Computed values

Formula & Space group & System & observed & Method & Remark & Result \\
\hline
HfTi$_{2}$Ru$_{3}$ & No. 123 & - & - & PET-OMAD-S (machine-learned potential) & without LO-TO splitting & highest Γ-point phonon frequency 358 1/cm \\
VMoSi$_{3}$Ge & No. 8 & (100) biaxial strain, ε = +1.5% & - & r²SCAN & - & lowest zone-center optical phonon frequency (negative if imaginary) 174.8 1/cm \\
HfTa$_{2}$Pt$_{2}$S$_{10}$ & No. 12 & (100) biaxial strain, ε = -0.75% & - & rVV10 & - & lowest zone-center optical phonon frequency (negative if imaginary) 46.58 1/cm \\
SO2 & Pmc21 & - & SO2 (Aea2): volume = 18.45 Å³/atom (143 K, diffraction) & HSE06+D3(BJ) & - & V/N 13.7 Å3/atom \\
RbNa$_{2}$AgO$_{2}$ & No. 58 & fixed RbNa$_{2}$AuO$_{2}$ cell & - & MACE-MPA-0 (machine-learned potential) & without LO-TO splitting & highest Γ-point phonon frequency 527 1/cm \\
PtTiNb$_{2}$S$_{8}$ & No. 156 & (0001) biaxial strain, ε = +2.4% & - & r²SCAN+D3(BJ) & - & lattice strain Δd/d$_{0}$ of the (0001) planes -1.681 % \\
Bi$_{4}$Se$_{2}$S & No. 166 & at 3 GPa & - & r²SCAN+D3(BJ) & without LO-TO splitting & highest Γ-point phonon frequency 225 1/cm \\
CsMg$_{4}$P$_{3}$ & No. 123 & - & - & GGA-PBEsol & - & ΔH$_{f}$ -0.66 eV/atom \\